First-principles data

[rev-vdW-DF2] nitronium nitrate (nitrogen pentoxide), at 0.5 GPa: theoretical energy band gap = 0.97 eV
[GGA-PBEsol] LiLa2RuO6 [C2/m]: largest on-site spin moment = 1.878 Bohr magnetons; vs measured: LiLa2RuO6 (P21/c): ordered moment 2.2 μB (for Ru, give or take 0.2, by neutron diffraction)
[PET-OMat-S (machine-learned potential)] LiHgSeH [R-3m]: C11 = 32.87 GPa, C12 = 32.02 GPa, C13 = 20.32 GPa, C33 = 27.27 GPa, C44 = -2.94 GPa
[r²SCAN] CsBi2 [Fd-3m]: incompressibility = 31 GPa